PBE+D3(BJ) predicts that Al6P5As (R3) has a calculated band gap of 1.9 eV. HSE06@PBE predicts that a nanosheet of In₂Te₅ has a calculated band gap of 1.7 eV. PBE predicts that the (100) LiSiNO surface (Pca2₁) (film 5.2 angstroms in thickness) has a calculated band gap of 3.4 eV. r²SCAN+rVV10 gives PbMg (C2/m) a calculated band gap of 0.0 eV. HSE06@PBE predicts that LaRbF₄ (R3̄m) (remark: doubtful: the result may have an error that comes from the set-up or the analysis) has a calculated band gap of 10.8 eV. HSE06@PBE gives the (010) GeSiN₂O surface (Cc) (film 11.3 angstroms in thickness) a calculated band gap of 3.9 eV. HSE06@PBE gives the (010) surface of Cd2SnO4 (Pbam) (14.9 Å film) a calculated band gap of 1.9 eV. HSE06@PBE gives the (010) AlGaInAs₃ surface (Imm2) (film 8.2 angstroms in thickness) a calculated band gap of 1.6 eV. optB86b-vdW gives WNbO₄ (I4̄m2) a calculated band gap of 0.0 eV. Experiment gives bulk ZnGeN2 (beta-NaFeO2-type orthorhombic, Pna21) a band gap of 3.4 eV (powder, UV-vis diffuse reflectance). HSE06@PBE predicts that the (010) surface of ZnGeN2 (P21/c) (15.9 Å film) has a calculated band gap of 2.9 eV. When InSb (F-43m) is measured, the band gap is 0.18 eV (cubic, 300 K). r²SCAN predicts that InSb (remark: doubtful: so small a gap may close between the k-points) has a calculated band gap of 0.0 eV. When bulk SiO2 (hexagonal, P3121) is measured, the band gap is 8.9 eV (direct). PBE0@PBE predicts that the (0001) alpha-quartz SiO₂ surface (film 11.0 angstroms in thickness) has a calculated band gap of 6.3 eV. HSE06 predicts that a nanosheet of In₂TeSe (P6₃mc) (2-layer slab) has a calculated band gap of 1.5 eV. Measurements on GeSe (Pnma) find a band gap of 1.26 eV (nanostructure, 4 layers, diffuse reflectance). HSE06 gives a nanosheet of α-GeSe (1L) a calculated band gap of 1.6 eV. PBE gives the (112̄0) SnPbSSe surface (R3m) (film 6.4 angstroms in thickness) a calculated band gap of 0.5 eV. Measurements on bulk YNbO4 (C2/c) find a band gap of 4.1 eV (powder, absorption edge and luminescence excitation). PBE0@PBE predicts that the (001) surface of YNbO4 (P2/c) (5.3 Å film) has a calculated band gap of 6.7 eV.